{"formula": "byströmite (MgSb2O6)", "case": "-1.5% biaxial strain in the (001) plane", "xc": "PW91", "calculated electronic band gap [eV]": 1.20, "lab value": "unstrained MgSb2O6 (P42/mnm): band gap = 4.05 eV (powder, UV-vis diffuse reflectance)"}
{"formula": "cubic In4Sb3P", "sg": "P-43m", "xc": "optB88-vdW", "volume [Å³ per atom]": 34.0}
{"formula": "TiFe", "sg": "Pm-3m", "case": "+3.6% biaxial strain in the (001) plane, other dimensions held", "xc": "GGA-PBEsol", "average nearest-neighbor distance [angstrom]": 2.587, "shortest Fe–neighbor distance in the first coordination shell [angstrom]": 2.587, "longest Fe bond length in the first coordination shell [angstrom]": 2.587}
{"formula": "monoclinic Au-Cu-Sn compound AuCu2Sn3", "sg": "Cm", "case": "+1.5% biaxial strain in the (001) plane", "xc": "r²SCAN", "unit-cell edge length a [angstrom]": 12.88, "b lattice parameter [angstrom]": 4.298, "unit-cell edge length c [angstrom]": 8.846, "density ρ [g/cm3]": 9.223, "average nearest-neighbor distance [angstrom]": 2.624, "shortest Cu–neighbor distance in the first coordination shell [angstrom]": 2.515}
{"formula": "chalcopyrite AgAlSe2", "case": "at 3 GPa", "xc": "GGA-PBE", "unit-cell edge length a [angstrom]": 5.944, "unit-cell edge length c [angstrom]": 10.88, "density ρ [g/cm3]": 5.058, "average nearest-neighbor distance [angstrom]": 2.450, "shortest Al–neighbor distance in the first coordination shell [angstrom]": 2.391, "longest Al bond length in the first coordination shell [angstrom]": 2.391, "lab value": "AgAlSe2 (chalcopyrite, I-42d) at ambient pressure: a = 5.968, c = 10.77 Å (298 K), density = 4.99 g/cm³ (298 K)"}
{"formula": "magnesium oxide (MgO)", "xc": "PBE+SOC", "B0 [GPa]": 152, "lab value": "bulk modulus = 160 GPa (cubic)"}
{"formula": "Cr2CoGa", "sg": "Fm-3m", "case": "at 6 GPa", "xc": "GGA-PBE", "remark": "doubtful", "D(E) averaged from about 0.2 eV below to about 0.2 eV above EF [states/eV per atom]": 1.061, "near-EF spin polarization [%]": 65.59}
{"formula": "rutile NiF2", "sg": "P42/mnm", "case": "+1.6% biaxial strain in the (001) plane", "xc": "GGA-PBEsol", "largest atomic spin magnetic moment [μB]": 1.615, "total energy per atom referenced to zero strain [meV/atom]": 2.512, "mean in-plane stress σ∥ (positive = tensile) [GPa]": 2.617, "lab value": "unstrained NiF2 (rutile, P42/mnm): ordered moment = 1.99 μB (powder, for Ni, neutron diffraction)"}
{"formula": "tetragonal Zr-Ga-Al compound Zr2Ga3Al3", "sg": "I-4m2", "case": "-1.6% biaxial strain in the (001) plane", "xc": "r²SCAN", "D(E) averaged from about 0.2 eV below to about 0.2 eV above EF [states/eV per atom]": 0.219}
{"formula": "ZrTi3Te4P2", "case": "nanosheet, +1.5% biaxial strain in its plane", "xc": "PW91", "WF [eV]": 4.99}
{"formula": "Mg3Al2O6", "sg": "R3m", "case": "at 12 GPa", "xc": "GGA-PBE", "calculated smallest valence-to-conduction band gap at the same k-point [eV]": 4.213}
{"formula": "tungsten rhenium sulfide (WReS4)", "case": "nanosheet", "xc": "LDA", "D(E) averaged from about 0.2 eV below to about 0.2 eV above EF [states/eV per atom]": 0.463}
{"formula": "hexagonal SiGe", "sg": "P63/mmc", "xc": "r²SCAN+SOC", "remark": "doubtful: it includes the strain energy of another functional's geometry", "ΔE relative to Pmma [meV/atom]": 454.3}
{"formula": "cubic lutetium ruthenium carbide (LuRu3C)", "sg": "Pm-3m", "case": "+2.4% biaxial strain in the (110) plane, other dimensions held", "xc": "SevenNet-0 (machine-learned potential)", "total energy per atom referenced to zero strain [meV/atom]": 22.48, "mean in-plane stress σ∥ (positive = tensile) [GPa]": 10.04}
{"formula": "Ag", "xc": "GGA-PBEsol", "D(E) averaged from about 0.2 eV below to about 0.2 eV above EF [states/eV per atom]": 0.263, "average band velocity magnitude at EF [10⁵ m/s]": 14.17, "Voigt–Reuss–Hill shear modulus [GPa]": 34.71, "E_VRH [GPa]": 94.97, "elastic stiffness constant C11 [GPa]": 144.5, "elastic stiffness constant C12 [GPa]": 107.7, "lab value": "shear modulus = 27 GPa, Young's modulus = 82.7 GPa (fcc), C11 = 124 GPa (single crystal, 300 K), C12 = 97.3 GPa"}
{"formula": "HoNi10Si2", "sg": "P4/nmm", "xc": "GGA-PBE", "unit-cell edge length a [angstrom]": 8.151, "unit-cell edge length c [angstrom]": 4.662, "lab value": "a = 8.176, c = 4.657 Å (diffraction)"}